compound; symmetry; case; functional; aqueous decomposition free energy ΔG_pbx at 0 V and pH 0 [eV per atom]; dissolved plus gaseous atom fraction on an O- and H-free basis (pH = 0, E = 0 V) [%]; V(O-containing solid products)/V(parent) at pH 0, E = 0 V; lowest potential of thermodynamic stability in a pH 0 aqueous electrolyte [V]; upper potential limit of stability in water at pH 0 [V]
RuRh4Ga5; C2/m, #12; pH: 0, window: potential; a Pourbaix diagram (r2SCAN, with tabulated energies of ions and oxides); 0.32; 50; 0.0; -1.00; -0.34